WN2 in P-6m2 | SevenNet-l3i5+D3(BJ) (machine-learned potential) | volume 9.5 Å³ per atom [measured: WN2 (R-3m): volume 13.18 Å³/atom (diffraction)]
zinc-blende boron monophosphide in F-43m | PBEsol | volume 11.6 Å³ per atom [measured: volume 11.77 Å³/atom (diffraction)]
VFeSb in F-43m | PBE | volume 16.2 Å³ per atom
fcc zirconium | EAM (force field) | volume 23.5 Å³ per atom [measured: Zr (Im-3m): volume 23.72 Å³/atom (diffraction)]
AgTlTe in Pnma | MACE-MPA-0 (machine-learned potential) | volume 29.4 Å³ per atom [measured: volume 27.63 Å³/atom (diffraction)]
orthorhombic magnesium diboride in Cmmm | PBE | volume 9.6 Å³ per atom [measured: MgB2 (P6/mmm): volume 9.68 Å³/atom (diffraction)]
R8 Ge in R-3 | MACE-MPA-0 (machine-learned potential) | volume 21.6 Å³ per atom [measured: Ge (Fd-3m): volume 22.64 Å³/atom (298 K, diffraction)]
trigonal ZnHgSe2 in P3m1 | PBE | volume 27.0 Å³ per atom
tetragonal CdZnO2 in P-4m2 | r2SCAN | volume 13.9 Å³ per atom
AlN in F-43m | revTPSS | volume 10.5 Å³ per atom [measured: AlN (P63mc): volume 10.43 Å³/atom (diffraction)]
orthorhombic IrSrO3 in Cmcm | LAK (remark: doubtful) | volume 12.8 Å³ per atom
YScPt2Bi2 in P-4m2 | PBEsol | volume 23.4 Å³ per atom
monoclinic zirconium oxide in P21/c | SevenNet-0 (machine-learned potential) | volume 12.2 Å³ per atom [measured: volume 11.74 Å³/atom (diffraction)]
monoclinic AlInN2 in Cm | PBE | volume 13.1 Å³ per atom
Ga2Al3As3Sb2 in R3m | PBEsol | volume 25.3 Å³ per atom
rhombohedral WSSe in R3m | LDA | volume 18.1 Å³ per atom
orthorhombic TiNiGeV in Pmn21 | PBEsol | volume 13.4 Å³ per atom
monoclinic AuCoSb4 in P2/m | SevenNet-0 (machine-learned potential) | volume 23.8 Å³ per atom
triclinic Ge2SiCN4O2 in P1 | PBEsol | volume 11.1 Å³ per atom
trigonal SnPb2SeTe2 in P-3m1 | LDA | volume 29.9 Å³ per atom
orthorhombic Al8AsPSb6 in Amm2 | PBEsol | volume 27.1 Å³ per atom
tetragonal MoTaW14 in I-42m | EAM (force field) | volume 16.7 Å³ per atom
RhRu2 in P-3m1 | LDA | volume 13.2 Å³ per atom
BiSb3Se2Te4 in Cm | PBE | volume 33.7 Å³ per atom
gamma-copper monobromide | PBEsol | volume 21.8 Å³ per atom [measured: volume 23.09 Å³/atom (diffraction)]
monoclinic TaAsP in C2/m | MACE-MPA-0 (machine-learned potential) | volume 16.9 Å³ per atom
trigonal platinum disulphide in P-3m1 | PET-MAD-S 1.6+D3(BJ) (machine-learned potential) (remark: doubtful: it relaxed to a cell whose proportions differ from the given one's by over 8%) | volume 18.5 Å³ per atom [measured: volume 18.26 Å³/atom (diffraction)]
Mg in R-3m | LDA | volume 21.6 Å³ per atom [measured: Mg (P63/mmc): volume 23.24 Å³/atom (diffraction)]
orthorhombic Bi3Al4W4Sb in Imm2 | PET-OMat-S (machine-learned potential) | volume 18.6 Å³ per atom
orthorhombic Ag2BaGeSe4 in I222 | PBEsol | volume 25.9 Å³ per atom [measured: volume 26.44 Å³/atom (diffraction)]
griceite (lithium fluoride) | PBEsol | volume 8.0 Å³ per atom [measured: volume 8.17 Å³/atom (diffraction)]
monoclinic TiZrP2Cl2 in Pm | MACE-MPA-0+D3(BJ) (machine-learned potential) | volume 23.1 Å³ per atom